## MoV (Pm-3m)
vdW-DF2 results
density of states within about 0.2 eV of the Fermi energy: 0.761 states/eV per atom
average Fermi velocity: 6.178 10⁵ m/s

## LuScIn2 (P4/mmm, tetragonal)
r2SCAN+SOC results
atomic volume: 23 Å3/atom

## SrZn3Si (I4mm, tetragonal)
PBEsol results
Hill shear modulus: 43.16 GPa
Hill-averaged Young's modulus: 107.0 GPa
elastic constant C11: 131.8 GPa
elastic constant C12: 20.06 GPa
elastic constant C13: 50.57 GPa
elastic constant C33: 110.5 GPa

## CaMgTe2 (R-3m, rhombohedral)
PBEsol results
bulk modulus: 45 GPa

## Ni2HfAs2 (P-3m1)
PBEsol results
E_f: -0.6 eV per atom

## Cu3NiAl8 (Pm-3m)
LDA results
atomic volume: 15 Å3/atom

## B-Ta2O5 (C2/c)
SevenNet-l3i5+D3(BJ) (machine-learned potential) results
E_f: -2.8 eV per atom
observed: Ta2O5 (phase not stated): formation enthalpy = -486 kcal/mol, or -3.011 eV/atom (298 K)

## Ag4Zn (Immm, orthorhombic)
HSE06 results
density of states within about 0.2 eV of the Fermi energy: 0.229 states/eV per atom

## TaIrGe (F-43m)
PET-OMat-S (machine-learned potential) results
remark: without LO-TO splitting
highest phonon wavenumber at q = 0 (without LO–TO splitting): 192 1/cm

## Ba2Tl2O5 (Ima2, orthorhombic)
MACE-MPA-0 (machine-learned potential) results
Hill shear modulus: 27.61 GPa
Hill-averaged Young's modulus: 73.49 GPa
VRH Poisson's ratio: 0.331
vL (polycrystal): 3.835 km s⁻¹
aggregate shear-wave velocity VS: 1.927 km s⁻¹
elastic Debye temperature θD: 241.4 K

## MoCu2Al (P4/mmm, tetragonal)
SevenNet-l3i5 (machine-learned potential) results
remark: without LO-TO splitting
highest phonon wavenumber at q = 0 (without LO–TO splitting): 292 1/cm

## LaRuCoB2 (I-4m2)
HSE12s results
theoretical band gap: 0.0 eV

## Hf2ZrTi3N6 (C2/m, monoclinic), P = 12 GPa
r2SCAN results
lowest optical phonon frequency at Γ (imaginary shown as negative): 100.2 1/cm

## SrZn2N2 (P-3m1)
SevenNet-0 (machine-learned potential) results
E_f: -0.3 eV per atom

## Ta5W (P4/mmm, tetragonal)
GAM results
theoretical band gap: 0.0 eV

## MgAlNS (P4/mmm, tetragonal)
PET-OMat-S+D3(BJ) (machine-learned potential) results
remark: without LO-TO splitting
highest phonon wavenumber at q = 0 (without LO–TO splitting): 520 1/cm

## SrZnOTe (P63mc, hexagonal), (10-10)-plane biaxial strain: +0.75%
HSE06 results
theoretical lowest direct bandgap: 2.797 eV

## ScLa2Al2 (Cmmm, orthorhombic)
PBEsol results
density: 4.804 g/cm³
mean nearest-neighbor separation: 2.995 Å
lattice parameter a: 4.608 Å
lattice parameter b: 15.24 Å
lattice parameter c: 3.708 Å
average nearest-neighbor distance at the 2-coordinate Sc site: 3.072 Å

## W2Mo2SSe7 (P3m1, trigonal)
HISS results
theoretical lowest direct bandgap: 0.998 eV

## Cd2SnSiAs4 (I-4)
HSE06 results
theoretical band gap: 0.9 eV

## Cd5S2SeTe2 (I-4m2)
HSE06 results
remark: doubtful: it includes the strain energy of another functional's geometry
E_f: -0.7 eV per atom

## Au5In (P4/mmm, tetragonal)
HSE06 results
density of states within about 0.2 eV of the Fermi energy: 0.246 states/eV per atom

## molybdenum diphosphide (C2/m, monoclinic)
MACE-MPA-0 (machine-learned potential) results
atomic volume: 15 Å3/atom

## hafnium germanate (Cmmm, orthorhombic), (001)-plane biaxial strain: +1%
PBEsol results
atomic volume: 11 Å3/atom
observed: unstrained HfGeO4 (I41/a): volume = 10.34 Å³/atom (diffraction)

## GaAlNP (P-4m2, tetragonal)
LDA results
theoretical band gap: 0.0 eV

## CoCu2In2 (P3m1), at 4 GPa
HSE06 results
remark: doubtful
atomic volume: 16 Å3/atom

## Sr2AsPS6 (R3, rhombohedral)
r2SCAN+D3(BJ) results
atomic volume: 25 Å3/atom

## In3AlSb3As (Pmm2, orthorhombic)
revTPSS results
remark: doubtful: it includes the strain energy of another functional's geometry
E_f: -0.1 eV per atom

## Na2PbGeCl6 (R3, rhombohedral)
LDA results
hole effective mass (harmonic mean over directions): 1.026 m_e

## Y3TiRu4 (P4/mmm)
r2SCAN results
remark: doubtful
density of states within about 0.2 eV of the Fermi energy: 0.615 states/eV per atom

## Ga2BN2Sb (Cm, monoclinic)
PBEsol results
E_f: -0.2 eV per atom

## Rb2Zn2OSe2 (C2/m, monoclinic)
LDA results
theoretical lowest direct bandgap: 1.867 eV